{"formula": "hafnium zirconium tin selenide HfZrSn₂Se₈", "case": "sheet, uniaxially strained by +2.4% along a shortest lattice vector", "xc": "PET-OMat-S (machine-learned potential)", "energy relative to the unstrained structure [meV atom⁻¹]": 4.237, "uniaxial stress as force per unit width (positive for tension) [N/m]": 1.270}
{"formula": "Ca2AlTaO6", "sg": "I4/m", "case": "-2% uniaxial strain along [100]", "xc": "HSE06@PBE", "computed lowest direct band-gap energy E_dir [eV]": 5.976}
{"formula": "Ge₅SiN₈", "sg": "Pm, #6", "case": "+2.25% strain applied along the [010] axis", "xc": "HSE06@PBE", "computed bandgap energy [eV]": 3.5}
{"formula": "SnSi₅Ge₆", "sg": "Cm, #8", "xc": "DFT (PBE)", "effective mass of electrons [m_e]": 0.10}
{"formula": "spinel Zr₃N₄", "experiment": "Zr3N4 (I-43d): volume 10.94 Å³/atom (diffraction)", "xc": "MACE-MPA-0 (machine-learned potential)", "atomic volume [Å³ per atom]": 14}
{"formula": "matlockite-type BiOI", "experiment": "volume 24.16 Å³/atom (diffraction)", "xc": "vdW-DF2", "atomic volume [Å³ per atom]": 28}
{"formula": "NiAs-type MnSe", "sg": "P6₃/mmc, #194", "case": "under biaxial strain of +2% in the (0001) plane", "experiment": "MnSe (F-43m): band gap 3.4 eV (film)", "xc": "PBE0", "computed lowest direct band-gap energy E_dir [eV]": 3.103, "maximum local spin moment [Bohr magnetons]": 4.430}
{"formula": "zinc-blende InSb", "sg": "F-43m", "experiment": "bulk modulus 47 GPa (zincblende)", "xc": "vdW-DF2", "B0 [GPa]": 26}
{"formula": "Ni-W-Nb-Mo compound NiWNb₂Mo₄", "sg": "P4/mmm, #123", "case": "+1.5% equibiaxial strain in (001), other strain components zero", "xc": "DFT (PBE)", "remark": "doubtful", "energy relative to the unstrained structure [meV atom⁻¹]": 11.30}
{"formula": "Ta₂GaC MAX phase", "sg": "P6₃/mmc, #194", "xc": "revTPSS", "enthalpy of formation [eV/atom]": -0.6}
{"formula": "A15 Ta3Si", "sg": "Pm-3n", "experiment": "Ta3Si (P42/n): formation enthalpy -37 kcal/mol, or -0.401 eV/atom (298 K)", "xc": "BLYP", "enthalpy of formation [eV/atom]": -0.1}
{"formula": "hafnium zirconium oxide HfZr₃O₈", "sg": "Pmmm, #47", "case": "under an applied pressure of 9 GPa", "xc": "optB88-vdW", "remark": "doubtful", "hole conductivity effective mass (directional harmonic mean) [m_e]": 0.710}